Simulation summary

crystal	space group	system	measured	functional	result
Sc3TiN4	P2/c	-	-	optPBE-vdW	density of states within about 0.4 eV of the Fermi level 0.228 states/eV per atom
Ta₃BC₃	Imm2, orthorhombic	-	-	r2SCAN+SOC	density of states within about 0.2 eV of the Fermi level 0.290 states/eV per atom
Rb2Na3Br5	C2/m	-	-	HSE06	computed smallest direct gap 5.173 eV
CaCo₂As₂	I4/mmm, tetragonal	-	ordered moment 0.37 μB (for Co, 10 K, saturation magnetisation)	PBEsol	density of states within about 0.2 eV of the Fermi level 0.568 states/eV per atom; spin polarisation near the Fermi level 23.90 %; largest spin moment on one atom 0.607 μB
C₂₅H₂₃NSe	C2, monoclinic	-	-	rVV10	mean distance from the Se site to its 2 nearest neighbours 2.004 Å
BaLa2Pt	R-3m	-	-	PET-OMat-S (machine-learned potential)	energy of formation -0.56 eV/atom
MgSnH₆	P312, trigonal	-	-	RPA@r2SCAN	energy of formation 0.20 eV/atom
MgCdScN	P21/m	Pm order with 56% unlike pairs	-	LDA	density of states within about 0.4 eV of the Fermi level 0.598 states/eV per atom
PCl5	P21/c	-	-	LDA	computed smallest direct gap 2.151 eV
Rh₂GaAs	Pmc2₁, orthorhombic	-	-	HSE06	computed band gap 0.00 eV
TiRu₆Si₅	Cmmm, orthorhombic	-0.5% uniaxial strain parallel to [010]	-	r2SCAN	lattice constant a 4.156 Å; lattice constant b 12.40 Å; lattice constant c 5.871 Å; density 8.720 g/cm³; mean distance to the nearest neighbour 2.512 Å; shortest distance from Ru to its first shell of neighbours 2.493 Å
W₆PtRh	P4/mmm, tetragonal	-2% uniaxial strain parallel to [001]	-	PET-OMat-S (machine-learned potential)	energy relative to the unstrained cell 2.005 meV/atom; uniaxial stress, positive in tension -1.891 GPa